DFT results

When W2MoO9 (P-3m1) (+3% biaxial strain in the (0001) plane, other dimensions held) is calculated with PBE, the mean in-plane stress (negative in compression) is 12.94 GPa.
We ran LDA on ZrCo2Sn (Fm-3m) (on the lattice of TiCo2Sn) (remark: doubtful: the smearing may have much effect on the result) and found that its magnetic moment per atom is 0.24 Bohr magnetons per atom. Experimentally, unstrained ZrCo2Sn (Fm-3m) has a saturation moment per atom of 0.4525 μB.
We ran PET-OMat-S (machine-learned potential) on Nb2CN (R-3m) (-1.5% biaxial strain in the (10-10) plane) and found that its E_strain is 8.542 meV per atom and its mean in-plane stress (negative in compression) is -8.137 GPa.
We ran PBE+U on Fe2Ir2O7 (Fd-3m) and found that its formation energy per atom is -1.28 eV per atom.
We ran PBE on OsRu3P8 (C2/m) and found that its calculated Eg (direct) is 1.029 eV.
We ran PBE on Y3Sc3InN7 (R3m) (+3% uniaxial strain along [0001], other dimensions held) and found that its me* is 0.32 m_e.
When Cu4SnSb10 (R3m) is calculated with PBE, the a-axis length is 8.843 angstrom, the unit-cell edge length c is 21.81 angstrom, the crystallographic density Dx is 5.365 g cm⁻³ and the average nearest-neighbor distance ⟨dNN⟩ is 2.567 angstrom.
We ran LDA on Sr2ZrRuO6 (P4/mbm) (+2% uniaxial strain along [110], other dimensions held) and found that its N(E) within ~0.4 eV of EF is 0.384 states/eV per atom, its E_strain is 4.048 meV per atom and its stress along the uniaxial loading direction (positive for tension) is 5.447 GPa.
When Y2InN3 (P-3m1) (on the lattice of Sc2InN3) is calculated with LDA, the calculated Eg is 0.22 eV.
When rhombohedral Sb2Se3 (R-3m) is calculated with LDA, the volume is 26.3 Å³/atom. In experiments on Sb2Se3 (Pnma), the volume is 27.09 Å³/atom (diffraction).
We ran RPBE on CsCl-type MgY (started as CsCl type) and found that its N(E) within ~0.4 eV of EF is 1.072 states/eV per atom, its Voigt–Reuss–Hill shear modulus is 22.23 GPa, its isotropic Young's modulus in the Voigt–Reuss–Hill (VRH) scheme is 56.16 GPa, its C11 is 52.13 GPa, its C12 is 33.24 GPa and its C44 is 38.94 GPa. As measured, it has a shear modulus of 26.8 GPa (Voigt average from measured stiffnesses), a C11 of 53.3 GPa, a C12 of 36.4 GPa and a C44 of 39 GPa.
We ran PET-MAD-S 1.6 (machine-learned potential) on Ga3AlN4 (P3m1) and found that its volume is 11.1 Å³/atom.
We ran PBE on GaAlP2 (Cm) (remark: doubtful: it includes the strain energy of another functional's geometry) and found that its formation energy per atom is -0.51 eV per atom.
When delta-WN (P-6m2) (+2% biaxial strain in the (0001) plane) is calculated with CHGNet 0.3.0 (machine-learned potential), the minimum optical phonon frequency ω_min at the Γ point (imaginary modes negative) is 313.0 cm^-1.
We ran PET-OMat-S (machine-learned potential) on CaTi2S4 (Fd-3m) and found that its formation energy per atom is -1.43 eV per atom.
We ran PBEsol on SbGaS2Te (Imm2) (at 1 GPa) and found that its volume is 27.7 Å³/atom.
We ran SevenNet-l3i5 (machine-learned potential) on PbMg2SeTe2 (Imm2) (+2% uniaxial strain along [010]) and found that its E_strain is 1.007 meV per atom and its stress along the uniaxial loading direction (positive for tension) is 0.434 GPa.
We ran PBE on Au2PTe3I2 (Pm) (+2% biaxial strain in the (001) plane) and found that its N(E) within ~0.2 eV of EF is 0.353 states/eV per atom, its E_strain is 5.175 meV per atom and its mean in-plane stress (negative in compression) is 1.348 GPa.
We ran HSE06@PBE on Pb2SSe (P4/mmm) (+3% uniaxial strain along [001]) and found that its calculated Eg (direct) is 0.513 eV. Measurements on unstrained PbS0.5Se0.5 (alloy, Fm-3m) find a band gap of 0.33 eV (300 K).
When Co (Fm-3m) is calculated with PBE, the volume is 11.0 Å³/atom. Experimentally, it has a volume of 11.13 Å³/atom (291 K, diffraction).
We ran PBEsol on GaAlNP (P3m1) (-2% biaxial strain in the (0001) plane) and found that its E_strain is 10.17 meV per atom and its mean in-plane stress (negative in compression) is -5.525 GPa.
We ran r²SCAN on Rb2OsCl3Br3 (Fmm2) (remark: doubtful: it includes the strain energy of another functional's geometry) and found that its formation energy per atom is -1.32 eV per atom.
When Cu3NbSe4 (P-43m) (on the lattice of Cu3NbS4) is calculated with LDA, the calculated Eg (direct) is 1.617 eV. As measured, unstrained Cu3NbSe4 (P-43m) has a smallest direct gap of 2.45 eV (powder, optical absorption).
We ran LDA on CdVBiO6 (P-1) and found that its volume is 12.9 Å³/atom.